Simulation summary

Formula & Symmetry & Functional & Calculated band gap [eV] & lab value \\
\hline
Y2Th3N6 & C2/m & HSE06 & 2.19 & - \\
Ag6 O8 Re2 S1 Te1 & P2_1, No. 4 & HSE06 & 2.06 & - \\
ordered Na0.5Li0.5Cu2Sn & P-3m1, No. 164 & r²SCAN+rVV10 & 0.00 & - \\
beryllium hafnium zirconium telluride Be24Hf23Zr2Te24 & Pmm2, No. 25 & HSE06 & 0.00 & - \\
Li2MgCdAl2P4 & I-4 & HSE06 & 2.19 & - \\
N1 O3 Rb2 Sr1 Ta1 & Pc, No. 7 & DD-RSH-CAM with spin-orbit coupling & 5.67 & - \\
Al8NbMo3N16H8 & P-3m1 & r2SCAN & 0.00 & - \\
Be2TeSe & R3m & HSE06+D3 & 2.34 & - \\
ilmenite nickel titanium trioxide & - & HSE06 & 4.23 & - \\
magnesium nickel nitride Mg2NiN2 & R-3m, No. 166 & r²SCAN+rVV10 & 1.39 & - \\
gallium(II) oxide & Aea2, No. 41 & HSE06 & 3.02 & - \\
Cs2NaAsO3 & P213 & HSE06 & 3.71 & - \\
yttrium hafnium sulfide Y2HfS5 & Pnma, No. 62 & DD-RSH-CAM with spin-orbit coupling & 2.12 & - \\
dimercury sulfate & P2/c, No. 13 & DD-RSH-CAM with spin-orbit coupling & 4.29 & - \\
Gd1 I2 K1 La2 O4 & P4/mmm, No. 123 & HSE06 & 3.61 & - \\
lead fluoride PbF3 & P4_2/mcm, No. 132 & HSE06+D3 & 3.48 & - \\
strontium tin telluride SrSnTe2 & Fd-3m, No. 227 & HSEsol & 2.00 & - \\
zinc tungsten nitride ZnWN2 & R3m, No. 160 & r2SCAN & 0.00 & - \\
tin telluride Sn9Te8 & P4/m, No. 83 & HSE06 & 0.00 & - \\
Bi30 Pb1 S8 Se40 Tc1 & P1, No. 1 & HSE06 & 0.74 & - \\
H1 O2 Tl1 & Pnma, No. 62 & HSE06 & 1.45 & - \\
LiMn2(PO4)2·2H2O & P1, No. 1 & r²SCAN+U & 0.96 & - \\
C14 K2 Ni3 Te4 & P6/m, No. 175 & HSE06 & 0.00 & - \\
calcium copper aluminum silicide Ca2CuAl2Si3 & P3m1, No. 156 & PBEsol & 0.00 & - \\
magnesium selenide & I4/m, No. 87 & HSE06 & 2.59 & MgSe (zincblende, F-43m): band gap = 4.0 eV \\
Al3 Li1 Na1 Sb1 Te4 & P1, No. 1 & HSE06 & 2.71 & - \\
Au17InAl18S36 & Amm2 & B3LYP & 1.83 & - \\
Ge2 P3 Rb1 Si1 & Pmc2_1, No. 26 & HSEsol & 2.17 & - \\
lutetium copper zinc oxide LuCuZn2O4 & R-3m, No. 166 & HSE06 & 2.72 & - \\
Ta2NbW6Os & P4/mmm & r2SCAN & 0.00 & - \\
Rh-Pd-Pt compound Rh4Pd2Pt & R-3m, No. 166 & PBEsol & 0.00 & - \\
potassium indium selenide KInSe2 & C2/c, No. 15 & HSE06+D3 & 2.54 & KInSe2 (C2/c): optical gap = 2.71 eV (at an unstated temperature, from a Tauc plot of absorption, on a film) \\